Computed values

formula & symmetry & case & method & result & experiment \\
\hline
rhombohedral Hf5Al6C9 & #166 & - & r2SCAN & energy of formation -0.67 eV per atom & - \\
monoclinic Mg9HfV3O14 & #6 & - & r2SCAN+U & volume 10.0 Å³ per atom & - \\
α-MnTe & P63/mmc & - & r2SCAN & shear modulus 25 GPa; Young's modulus 65 GPa & MnTe (F-43m): Young's modulus = 34 GPa (film, nanoindentation on the) \\
orthorhombic SiC & #31 & - & r2SCAN & density 3.18 g/cm³; energy above competing phases 39 meV/atom; cohesive energy 6.40 eV/atom & SiC (mixed 4H and 6H, P63mc): density = 3.21 g/cm³ (ceramic, sintered with 1.5 wt% C added, about 0.6 wt% O in powder); SiC (phase not stated): cohesive energy = 295 kcal/mol (four-coordinate structure) \\
V3Ru3Os2CuGe & R3m & - & r2SCAN & net moment 0.00 μB per atom & - \\
Tl2AgAl3Si3O12 & Cc & temperature: 300 & r2SCAN & lattice thermal conductivity in r2SCAN at 300 K in the best direction 1.15 W/(m K); mean lattice thermal conductivity with one isotope of each element at 300 K by the Boltzmann equation in r2SCAN 1.09 W/(m K); share of the heat-carrying phonons' scattering that is by four-phonon collisions at 300 K by the Boltzmann equation in r2SCAN 22.2 %; free path beyond which half of the heat is carried at 300 K by the Boltzmann equation in r2SCAN 2.2 nm; lattice thermal conductivity along a at 300 K by the Boltzmann equation in r2SCAN 1.02 W/(m K); lattice thermal conductivity along b at 300 K by the Boltzmann equation in r2SCAN 1.09 W/(m K) & - \\
triclinic TlNbI4Br2 & #1 & - & r2SCAN+rVV10 & bulk modulus 12 GPa & - \\
monoclinic Ca2AuBi & #11 & carriers: electrons, per-atom: 0.1 & r2SCAN & superconducting temperature with 0.1 electrons per atom in r2SCAN 0.3 K; superconducting temperature by anisotropic theory with 0.1 electrons per atom in r2SCAN 0.3 K; electron-phonon coupling λ with 0.1 electrons per atom in r2SCAN 0.38; logarithmic mean energy of the phonons that couple with 0.1 electrons per atom in r2SCAN 8.0 meV & - \\
realgar (As4S4) & #14 & - & HSE06 & theoretical band gap 2.55 eV & band gap = 2.4 eV (single crystal, photoconductivity threshold) \\
rhombohedral Cs2Hg15Cd2 & #166 & - & r2SCAN & net moment 0.00 μB per atom & - \\
monoclinic MgAl3GeN5 & #4 & (10-3) surface plane & r2SCAN & surface energy 2.13 J/m² & - \\
Li63Al8N8 & P3m1 & - & r2SCAN, for the best-conducting or the mean polarisation & energy of the lowest plasmon for the best-conducting or the mean polarisation 5.53 eV & - \\
cubic Y3S3Cl & #221 & - & r2SCAN & least plasma energy over polarisations 4.66 eV; ratio of the second-greatest to the greatest of the three principal plasma energies 1; share of sunlight that a flat surface absorbs 48 %; transmittance of daylight through a film 10 nm thick 83 %; plasmonic quality −ε1/ε2 at 633 nm 0.00; reflectance at 633 nm 10 % & - \\
KTP-type TlTiO(AsO4) & - & - & r2SCAN+U & volume 14.9 Å³ per atom & - \\
rhombohedral LaAlO3 & - & temperature: 300, grain: 20, mass of: Al, mass: 58.9 & Boltzmann equation in PET-MAD, on a structure that the potential relaxed and DFT didn't, with Al's mass set to 58.9 & share of the lattice thermal conductivity that is tunnelling between modes at 300 K by the Boltzmann equation in a learned potential, with one element's mass changed 5.03 %; share of the heat-carrying phonons' scattering that is by four-phonon collisions at 300 K by the Boltzmann equation in a learned potential, with one element's mass changed 7.2 %; free path beyond which half of the heat is carried at 300 K by the Boltzmann equation in a learned potential, with one element's mass changed 8.4 nm; lattice thermal conductivity along a at 300 K by the Boltzmann equation in a learned potential, with one element's mass changed 8.86 W/(m K); lattice thermal conductivity along b at 300 K by the Boltzmann equation in a learned potential, with one element's mass changed 8.86 W/(m K); lattice thermal conductivity along c at 300 K by the Boltzmann equation in a learned potential, with one element's mass changed 10.35 W/(m K) & - \\
tetragonal KBa11Ru4H24O3F & #83 & - & r2SCAN & volume 14.6 Å³ per atom & - \\